Computed values

According to MEAM (force field), L12 Pd3Ti (-2% (001) biaxial strain) has a ΔE vs. the undeformed cell of 5.640 meV/atom and a mean in-plane stress σ_∥ (positive = tensile) of -3.248 GPa.
At the PBEsol level, O3W in P-421m, #113 shows a lowest zone-center optical phonon frequency (negative if imaginary) of -38.08 cm⁻¹.
At the r2SCAN level, BiS2Tl in R-3m, #166 shows an isotropic average of the lattice thermal conductivity tensor at 300 K of 0.991 W/(m·K), a basal-plane (⊥ c) lattice thermal conductivity at T = 300 K of 1.125 W/(m·K), a c-axis component of the lattice thermal conductivity tensor at 300 K of 0.722 W/(m·K) and a lattice thermal conductivity (κ_xx + κ_yy + κ_zz)/3 at 300 K with one isotope per element of 0.991 W/(m·K). When it is measured, the thermal conductivity is 0.875 W/(m K) (300 K).
According to PBEsol, InN6Sc5 in Pmmm, #47 has a lowest zone-center optical phonon frequency (negative if imaginary) of 111.3 cm⁻¹, an isotropic average of the lattice thermal conductivity tensor at 300 K of 15.33 W/(m·K) and a lattice thermal conductivity (κ_xx + κ_yy + κ_zz)/3 at 300 K with one isotope per element of 15.34 W/(m·K).
According to PBEsol+D3(BJ), MgS4Se2Zn5 in P3m1, #156 (+2% (0001) biaxial strain) has a calculated band gap of 1.90 eV.
According to GW (G0W0 from r2SCAN), ordered Cs0.2Rb0.2Li0.6I in Cm, #8 has a calculated band gap of 6.08 eV.
According to rVV10, AsSeCl in P3m1 (at 2 GPa) (remark: without LO-TO splitting) has a maximum zone-center phonon frequency (no LO-TO splitting) of 268 cm⁻¹.
According to r2SCAN, Heusler AlCo2Nb in Fm-3m, #225 ((001) biaxial strain, ε_∥ = +1.6%, ε_⊥ = 0) has a total magnetic moment per atom of 0.50 Bohr magnetons per atom. In the lab, unstrained AlCo2Nb (Fm-3m) shows a saturation moment per atom of 0.338 μB (at 4.2 or 5 K).
At the SOGGA level, AgCuZr2 in P4/mmm, #123 shows a ΔH_f of -0.07 eV atom⁻¹.
At the HSE06 level, Cs3PS3 in R3m, #160 (under uniaxial strain of +0.75% in the [1-100] direction) shows a calculated band gap of 3.31 eV.
At the PBEsol+SOC level, Be5Hf in P6/mmm, #191 shows a density of states within about 0.2 eV of the Fermi energy of 0.252 states/eV per atom.
At the HSE06 level, AlBInP3 in P3m1, #156 shows a conduction-band effective mass of 0.23 m0.
According to PBEsol, CuSnZr in P63mc, #186 (+1% (0001) biaxial strain) has a lowest zone-center optical phonon frequency (negative if imaginary) of 91.11 cm⁻¹.
According to HSE06, LuAlNb2O8 in Cm (on the lattice of LuGaNb2O8) has a calculated minimum vertical band gap of 5.061 eV.
At the HSE06 level, ordered In0.25Ga0.75As0.5Sb0.25P0.25 in Pm, #6 shows a volume per atom of 25.1 A^3/atom.
At the r2SCAN level, Be2Hg2S5Zn in I-4m2, #119 (under uniaxial strain of -2.4% in the [110] direction) shows an average lateral strain of 0.858 %.
According to HSE12, BaCrO6SrTa in F-43m, #216 (remark: not the ground state) has a volume per atom of 12.6 A^3/atom.
According to WC, NbO4Tl in Pnc2, #30 has a calculated band gap of 2.00 eV.
According to PBEsol, CsI3Rb2 in P-3m1, #164 has a volume per atom of 50.9 A^3/atom.
At the r2SCAN level, high-temperature Ge3Ru2 (-1.5% (001) biaxial strain) shows a unit-cell edge length a of 5.651 Å, a unit cell dimension c of 9.399 Å, a mass density of 9.296 g/cc, an average nearest-neighbor distance ⟨d_NN⟩ of 2.400 Å, a minimum distance from Ru to its nearest neighbors of 2.376 Å and a d_max from Ru to its first coordination shell of 2.726 Å. As measured, unstrained Ge3Ru2 (orthorhombic, Pbcn) has a density of 9.23 g/cm³. As measured, unstrained Ge3Ru2 (tetragonal Ru2Si3 type, P-4c2) has a = 5.709 Å (x-ray diffraction).
At the AM05 level, Ba4O3 in P-43m shows a calculated minimum vertical band gap of 0.528 eV.
According to PBEsol, P4Sc3Y in Pm-3m, #221 has a volume per atom of 19.1 A^3/atom.
At the EAM (force field) level, Mo5W in C2/m, #12 shows a lowest zone-center optical phonon frequency (negative if imaginary) of 147.0 cm⁻¹.
At the HSE06 level, GeHfO6Sn in P312, #149 shows a lowest zone-center optical phonon frequency (negative if imaginary) of 81.42 cm⁻¹.
At the HSE06 level, As2In7P5 in R3m, #160 shows a calculated minimum vertical band gap of 0.873 eV.
At the rigid-ion Morse (force field) level, ordered Ba0.5Sr2.5SiO5 in Fmm2, #42 (-1.2% (001) biaxial strain) shows a volume per atom of 15.2 A^3/atom.
At the r2SCAN level, ordered Si0.5Ge0.25Sn0.25 in Cm, #8 shows a unit-cell edge length a of 14.73 Å, a lattice parameter b of 4.077 Å, a unit cell dimension c of 6.705 Å, a mass density of 4.107 g/cc, an average nearest-neighbor distance ⟨d_NN⟩ of 2.445 Å and an angle β between the conventional lattice vectors a and c of 96.33 deg.
At the PBEsol level, ZnCdSi2As4 in I-4 shows a bulk modulus B_0 of 71 GPa.
At the r2SCAN+rVV10 level, SnTe in Pnma, #62 (pressure: 3 GPa) shows a volume per atom of 29.4 A^3/atom. In the lab, SnTe (Fm-3m) at ambient pressure shows a volume of 31.11 Å³/atom (diffraction).
At the PBEsol level, ordered In0.5Al0.5S in C2/m, #12 shows a ΔH_f of -0.80 eV atom⁻¹.
According to r2SCAN, CdZn4STe4 in Imm2 has a volume per atom of 27.8 A^3/atom.
According to HSE06, alpha-SSn (+3% (001) biaxial strain) has a d_max from Sn to its first coordination shell of 2.683 Å and an ε_zz (z normal to the (001) plane) of -3.634 %.